First-principles data

compound & symmetry & system & method & remark & result & expt. \\
\hline
rhombohedral PbMgO3 & No. 161 & - & r2SCAN & - & ε_STH − ε_VBM 1.13 eV; hole self-trapping energy 0.284 eV & - \\
tetragonal Zr2TaOs5B2 & No. 127 & - & r2SCAN & - & mass density 15.75 g/cm3; E_hull (compound itself excluded from the hull) -80 meV/atom; E_coh per atom 7.86 eV atom⁻¹; N(E_F) 0.31 per eV per atom & - \\
cubic SrAcIn2 & No. 225 & - & r2SCAN & - & elastic shear modulus 17 GPa; elastic modulus 45 GPa & - \\
orthorhombic Sc2ZrCo & No. 62 & - & PBEsol & - & bulk modulus K 87 GPa & - \\
tetragonal Ba2MgZr3O9 & No. 123 & - & r2SCAN+rVV10 & - & magnetization M 0.00 μB/atom & - \\
BaLa2BeO5 & P21/c & - & r2SCAN & - & ΔE_f -3.38 eV atom⁻¹ & - \\
tetragonal Mo2NiP & No. 121 & - & r2SCAN & - & cell volume per atom 13.4 Å^3/atom & - \\
Na2MgSn & P63/mmc & - & optB86b-vdW & - & ΔE_f -0.24 eV atom⁻¹ & - \\
Co3Ni4 & I4/mmm & - & r2SCAN & - & mass density 9.22 g/cm3; E_hull (compound itself excluded from the hull) 19 meV/atom; E_coh per atom 4.69 eV atom⁻¹; N(E_F) 0.88 per eV per atom & - \\
orthorhombic Hf3ZnO & No. 63 & - & r2SCAN & - & ΔE_f -1.23 eV atom⁻¹ & - \\
orthorhombic MgSnN2 & - & - & G0W0 from r2SCAN (with r2SCAN's spin-orbit coupling added) & - & calculated E_g,dir − E_g (G0W0+SOC) 0.00 eV & - \\
orthorhombic Hf3CN2 & No. 71 & - & r2SCAN & - & magnetization M 0.00 μB/atom & - \\
hexagonal BaAg3Te3 & No. 176 & - & HSE06 & - & calculated E_g 0.00 eV & - \\
Ti2IrGa3 & P63/mmc & - & r2SCAN & - & elastic shear modulus 64 GPa; elastic modulus 167 GPa & - \\
zinc-blende CdSe & F-43m & - & r2SCAN & - & elastic shear modulus 15 GPa; elastic modulus 42 GPa & CdSe (F-43m): Young's modulus 53 GPa (film, on GaSb (211)B substrate, nanoindentation); CdSe (P63mc): shear modulus 15.3 GPa \\
TiO2-II & Pbcn & - & r2SCAN & - & calculated smallest direct band-gap energy E_g,dir 3.08 eV & TiO2 (anatase, I41/amd): smallest direct gap 3.98 eV (experiment quoted from earlier work) \\
tetragonal La2MoO6 & No. 121 & - & G0W0 from r2SCAN & - & calculated E_g^G₀W₀ 5.79 eV & band gap 3.65 eV (powder, absorption edge from reflection spectrum) \\
DyPdGa & Pnma & - & r2SCAN & - & elastic shear modulus 26 GPa; elastic modulus 73 GPa & - \\
ScInSe2 & R-3m & - & HSEsol & - & magnetization M 0.00 μB/atom & - \\
triclinic HfZn15Sn16Sb16P16 & No. 1 & - & r2SCAN+rVV10 & - & bulk modulus K 60 GPa & - \\
orthorhombic NbMnB3 & No. 63 & face: (0 1 0) & PBEsol & - & minimum surface energy among terminations of the (010) plane 3.05 J/m2; work function of the most stable (010) termination 4.57 eV & - \\
triclinic Cd3(BO3)2(011) surface & No. 2 & - & r2SCAN & - & surface energy γ 0.62 J/m2 & - \\
hexagonal Sc2MgHf & No. 187 & - & r2SCAN & the magnetic order is undecided & largest local moment 0.29 μB; saturation magnetic polarisation J_s 0.00 T; magnitude of the spin polarisation of the Fermi-level density of states 0.00 %; energy gain of the FM state over the most stable alternative spin configuration -1 meV per magnetic atom & - \\
tetragonal Sc4Mg3Cu & No. 123 & - & r2SCAN & - & formation energy of the most stable exchange antisite pair 0.42 eV & - \\